Computed values

DFT (PBEsol) gives monoclinic NaCrO2 (C2/m) (at 8 GPa) a maximum site-projected spin moment of 2.636 μB.

PBE+U gives BeGd3CrS7 (P63) a maximum site-projected spin moment of 6.860 μB.

r2SCAN meta-GGA predicts that trigonal AgCdVF6 (P-31c) has a maximum site-projected spin moment of 1.850 μB.

r2SCAN+rVV10 gives orthorhombic As2CoAlO6 (Pmm2) a maximum site-projected spin moment of 2.915 μB.

PBE+U predicts that orthorhombic SrCr3O7 (Pmmn) has a maximum site-projected spin moment of 2.380 μB.

HSEsol predicts that a sheet of NiSnO2Cl2 (+1.5% uniaxial strain along a shortest lattice vector, other dimensions held) has a maximum site-projected spin moment of 1.664 μB.

PBE+D3(BJ) predicts that Sr3Co2O5Cl2 (I4/mmm) (-1.5% uniaxial strain along [110]) (remark: doubtful) has a maximum site-projected spin moment of 1.232 μB.

DFT (PBE) gives rhombohedral BiFeO3 (R3c) a maximum site-projected spin moment of 3.747 μB. When it is measured, the ordered moment is 4.11 μB (rhombohedrally distorted perovskite, single crystal, for Fe).

r2SCAN meta-GGA gives monoclinic Li10CoSn3O12 (C2) a maximum site-projected spin moment of 2.680 μB.

PBE+U predicts that triclinic Na2Co5Si4O14 (P-1) has a maximum site-projected spin moment of 2.740 μB.

WC predicts that monoclinic KNaCr2Se4 (C2/m) (spins ferromagnetic) has a maximum site-projected spin moment of 2.752 μB.

DFT-LDA predicts that triclinic CaCuV4O12 (P-1) (+1.5% biaxial strain in the (001) plane, other dimensions held) has a maximum site-projected spin moment of 0.000 μB.